Simulation summary

1. MoSb (P-6m2): r2SCAN volume 19.7 Å³/atom
2. Au (Fm-3m): r2SCAN volume 17.5 Å³/atom; vs measured: volume = 16.88 Å³/atom (293 K, diffraction)
3. LuGa3 (Pm-3m): MACE-MPA-0 (machine-learned potential) volume 18.6 Å³/atom; vs measured: volume = 18.11 Å³/atom (diffraction)
4. Hf2GeO6 (P-3m1): SevenNet-0 (machine-learned potential) volume 10.4 Å³/atom
5. Ga2NP (P-3m1), at 1.5 GPa: rVV10 volume 17.5 Å³/atom
6. Ru3NiSi8 (Cmmm): revPBE (remark: doubtful: it relaxed to a cell whose proportions differ from the given one's by over 8%) volume 14.9 Å³/atom
7. germanium (Ge) (R-3), at 8 GPa: Tersoff (force field) volume 19.0 Å³/atom; vs measured: Ge (Fd-3m) at ambient pressure: volume = 22.63 Å³/atom (298 K, diffraction)
8. arsenopyrite-type cobalt diantimonide, -2.4% uniaxial strain along [100]: SevenNet-0 (machine-learned potential) volume 20.3 Å³/atom
9. SnGeO3 (C2/m), -1.5% biaxial strain in the (001) plane: vdW-DF-cx volume 13.4 Å³/atom
10. CaCdZn10 (P6/mmm): MACE-MPA-0 (machine-learned potential) volume 17.4 Å³/atom
11. ordered Hf0.5Zr0.5O2 (Cmmm), +1% uniaxial strain along [100]: WC volume 12.7 Å³/atom
12. LaNi2Zn (P63/mmc), -1.5% biaxial strain in the (10-10) plane: PBE volume 16.4 Å³/atom